[rSCAN] CsNbF6 (space group R-3), (11-20) surface, 4.0 Å film: ionisation energy = 9.95 eV
[GGA-PBEsol] zinc blende CdTe (space group #216), (1 1 0) face, d_slab = 11.4 Å: ionisation energy = 5.21 eV; vs expt.: ionisation energy 5.78 eV ((110) face)
[GGA-PBEsol] TiBrCl (space group #129), (1 0 0) face, d_slab = 9.2 Å (remark: doubtful: the cells may differ in a second way, such as a distortion that only some of them made, so their differences needn't come from the stated change): ionisation energy = 3.76 eV
[LAK] GeBiSbTe4, atomically thin sheet (remark: doubtful): ionisation energy = 5.03 eV
[WC] chalcopyrite AgInTe2, (1 1 0) face, d_slab = 4.5 Å: ionisation energy = 5.50 eV
[HSE06@PBE] BSbO4 (space group I41/amd), (110) surface, 6.7 Å film: ionisation energy = 9.44 eV
[HSEsol] GaAlAsSb (space group #156), (11-20) face, d_slab = 6.3 Å: ionisation energy = 5.53 eV
[GGA-PBE] vacancy-ordered double perovskite Cs2SnI6, (1 1 1) face, d_slab = 7.0 Å: ionisation energy = 5.77 eV; vs expt.: Cs2SnI6 (Fm-3m): ionisation energy 5.92 eV (approximate value, X-ray photoelectron spectroscopy)
[LDA] Na5LiC6 (space group #44), (0 1 0) face, d_slab = 18.2 Å: ionisation energy = 4.94 eV
[HSE06@PBE] AsSbI6 (space group #146), atomically thin sheet, 1L nanosheet: ionisation energy = 6.39 eV
[revTPSS] vacancy-ordered double perovskite Cs2SnCl6, (1 1 1) face, d_slab = 18.6 Å: ionisation energy = 6.87 eV
[PBE+D3(BJ)] WSSe (space group P-3m1), sheet, 1 layer (remark: doubtful): ionisation energy = 5.02 eV